Within PBEsol, orthorhombic YSbS (Pmmn, No. 59) (keeping the YAsS lattice) is found to have an incompressibility of 141 GPa.

PbSnMgSe3 (I4mm) was studied in PBEsol+SOC (remark: doubtful: the gap is so narrow that the bands may be inverted), where its directional harmonic mean hole mass ⟨1/mh*⟩⁻¹ equals 0.124 mₑ.

rhombohedral Zr2Fe3Ni (R-3m, No. 166) was studied in PBEsol (remark: not the ground state), where its net magnetic moment μ equals 0.4 μB/atom.

rhombohedral Tl4SnSe8 (R3m, No. 160) (-2.25% axial strain in the [0001] direction) was studied in r2SCAN, where its elastic strain energy equals 2.363 meV per atom and its applied uniaxial stress (σ > 0 for tension) equals -1.109 GPa.

monoclinic InGa3Al4As8 (C2, No. 5) (at p = 4.5 GPa) was studied in r²SCANh, where its computed bandgap energy equals 1.9 eV.

Within HSE06+D3(BJ), tetragonal SrRuAs (P4/nmm, No. 129) is found to have a lowest zone-center optical phonon frequency (negative if imaginary) of 108.4 cm-1.

Within mBEEF, orthorhombic Cr3Fe5 (Cmmm, No. 65) (remark: doubtful) is found to have a net magnetic moment μ of 0.7 μB/atom.

tetragonal FePt3Pd12 (P4/mmm, No. 123) was studied in MACE-MPA-0 (machine-learned potential), where its GH equals 61.50 GPa, its VRH Young's modulus equals 165.2 GPa, its elastic stiffness c11 equals 220.4 GPa, its elastic stiffness c12 equals 155.1 GPa, its elastic stiffness c13 equals 152.2 GPa and its elastic stiffness c33 equals 223.7 GPa.

tetragonal SbGaO2S (P4mm, No. 99) was studied in r2SCAN, where its directional harmonic mean hole mass ⟨1/mh*⟩⁻¹ equals 0.619 mₑ.

Within HSE06+D3(BJ), trigonal Sn3Pt2Se10 (P-3m1, No. 164) (keeping the Sn3Pt2S10 lattice) is found to have a computed bandgap energy of 0.0 eV.

Within r2SCAN, Hg2Be2SeTe3 (P3m1) is found to have a cell volume per atom of 27 Å³/atom.

Within PBEsol, Cu2Ga2SeTe3 (P1) (remark: doubtful: it relaxed to a cell whose proportions differ from the given one's by over 8%) is found to have a cell volume per atom of 25 Å³/atom.

rhombohedral mercuric sulfide (R3m, No. 160) was studied in r2SCAN, where its density ρ equals 7.380 g/cc, its nearest-neighbor distance averaged over all atoms equals 2.569 Å, its lattice parameter a equals 4.200 Å, its lattice constant c equals 51.40 Å and its average distance from the Hg site to its 4 nearest neighbors equals 2.571 Å. Experimentally, HgS (red, P3121) has a density of 8.09 g/cm³ (298 K).

Within optB88-vdW, orthorhombic RbAu2PSe4 (I222, No. 23) (remark: doubtful: it includes the strain energy of another functional's geometry) is found to have an E_form of -0.3 eV atom⁻¹.

Within r2SCAN, triclinic In12C2P3N (P1, No. 1) is found to have a cell volume per atom of 21 Å³/atom.

cubic calcium disulfide (Pa-3, No. 205) was studied in vdW-DF-C09, where its computed bandgap energy equals 2.5 eV.

PbHg2Zn3Se6 (Pmm2) was studied in SCAN+rVV10, where its electron band mass equals 0.12 mₑ.

Within HSE06, orthorhombic Pd3Ag2Bi (Cmmm, No. 65) (keeping the Pd3Ag2Sn lattice) is found to have a computed bandgap energy of 0.0 eV.

Within SevenNet-0 (machine-learned potential), trigonal W2ReTe4Se2 (P3m1, No. 156) (remark: doubtful: it includes the strain energy of another functional's geometry) is found to have an E_form of -0.1 eV atom⁻¹.

Within PET-OMat-S (machine-learned potential), tetragonal SrPdSb3 (I4mm, No. 107) is found to have a GH of 13.34 GPa, a VRH Young's modulus of 37.20 GPa, an elastic stiffness c11 of 84.02 GPa, an elastic stiffness c12 of 49.77 GPa, an elastic stiffness c13 of 44.39 GPa and an elastic stiffness c33 of 82.27 GPa.

AsS (C2/c) was studied in CHGNet 0.3.0+D3(BJ) (machine-learned potential) (remark: doubtful: it relaxed to a cell whose proportions differ from the given one's by over 8%), where its cell volume per atom equals 21 Å³/atom. As measured, it has a volume of 25.08 Å³/atom (diffraction).

Within PBEsol, RhSn2 (Cmce) (+2% biaxial strain in the (010) plane) is found to have an average DOS within approximately ±0.4 eV of the Fermi level of 0.384 states/eV per atom, an elastic strain energy of 9.804 meV per atom and a ⟨σ∥⟩ (tension positive) of 3.715 GPa.

orthorhombic TaV2Cr4Mo (Pmmm, No. 47) was studied in PBEsol (remark: without LO-TO splitting), where its maximum zone-center phonon frequency (no LO-TO splitting) equals 325 cm-1.

Within HSE06, orthorhombic Cd2HgSe3 (Imm2, No. 44) is found to have a computed bandgap energy of 0.9 eV.